Computed values

| compound | space group | case | theory | remark | result | experimental value |
|---|---|---|---|---|---|---|
| orthorhombic AlAgSeS | I2₁2₁2₁ | - | DFT-r2SCAN | - | formation energy -0.8 eV/atom | - |
| trigonal AlAuNiHf | P-3m1 | - | DFT-PBEsol | - | bulk modulus 162 GPa | - |
| diamond (C) | - | - | LAK | - | volume 6 Å³/atom | volume = 5.67 Å³/atom (313 K, diffraction) |
| Ba5CrN5 | C2/m | Na substituting for Ba (site 2 of 4), 1 in 20 | r2SCANh | doubtful | calculated widest gap near the Fermi level 0.361 eV | - |